Computed values

1. zinc blende indium monoantimonide, +2.4% [001] uniaxial strain, lateral dimensions fixed: BEEF-vdW E(ε) − E(0) 3.213 meV/atom, uniaxial stress (tension positive) 1.149 GPa
2. GaAl4Sb5 in I-4m2: r2SCAN meta-GGA (remark: doubtful) average ε_∞ 11.04, n_∞ (orientational average) 3.322
3. SrCa5Ga4As8 in C2: HSE06 hybrid DFT maximum phonon frequency at Γ (simulation cell) 257.6 cm⁻¹, energy relative to the composition-weighted average of Ca3Ga2As4 and Sr3Ga2As4 in their C2/c forms 13.99 meV/atom
4. titanium(IV) oxide in I4/mmm: HSE06 hybrid DFT (remark: without LO-TO splitting) highest optical phonon frequency at Γ 1028 cm⁻¹; vs lab value: TiO2 (rutile, P42/mnm): highest zone-centre phonon 826 cm⁻¹ (single crystal, B2g mode)
5. NbW2Mo in Fm-3m: HSE06 hybrid DFT density of states within about 0.2 eV of the Fermi energy 0.335 states/eV per atom, average Fermi velocity 9.468 10⁵ m/s
6. La2CdCu in Pm, cell parameters taken from La2AuCu: HSE06 hybrid DFT calculated energy gap 0.0 eV
7. GaAsS4 in I-4: r2SCAN+D4 electron band mass 0.76 mₑ
8. tristrontium diarsenide in P-3m1: WC (remark: doubtful: it relaxed to a cell whose proportions differ from the given one's by over 8%) formation energy -1.2 eV/atom; vs lab value: Sr3As2 (phase not stated): formation enthalpy -147.3 kcal/mol, or -1.278 eV/atom (298 K)
9. Cs2HgClBr3 in Immm, +1% (100) biaxial strain: PET-OMAD-S (machine-learned potential) volume 38 Å3/atom
10. Ca2PI in P-3m1: r2SCAN meta-GGA crystal density 3.214 g/cm3, average nearest-neighbor distance 3.011 Å, lattice parameter a 4.234 Å, unit cell dimension c 7.921 Å, average Ca-site bond length (3 nearest neighbors) 2.850 Å
11. indium orthoniobate in F-43m: GGA-PBEsol volume 29 Å3/atom; vs lab value: InNbO4 (P2/c): volume 11.96 Å³/atom (diffraction)
12. perite PbBiO2Cl: HSEsol calculated energy gap 3.0 eV; vs lab value: optical gap 2.45 eV (at an unstated temperature, by diffuse reflectance, on a powder)
13. Be3SnS2Te2 in P3m1, at 6 GPa: r2SCAN meta-GGA (remark: without LO-TO splitting) highest optical phonon frequency at Γ 684 cm⁻¹
14. Ga3Al5P8 in R3m: r2SCAN meta-GGA minimum optical phonon frequency ω_min at the Γ point (imaginary modes negative) 45.88 cm⁻¹, average lattice thermal conductivity at room temperature 44.88 W m-1 K-1, phonon thermal conductivity κ_ph in the plane normal to c at room temperature 52.77 W m-1 K-1, c-axis lattice thermal conductivity at room temperature 29.11 W m-1 K-1, κ_l,avg (300 K, no isotope scattering) 45.78 W m-1 K-1
15. SrPdZnGa in R3m: HISS density of states within about 0.2 eV of the Fermi energy 0.394 states/eV per atom, average Fermi velocity 6.148 10⁵ m/s
16. Rb2AuH5 in I4mm: GW (G0W0 from r2SCAN) calculated smallest direct gap 3.766 eV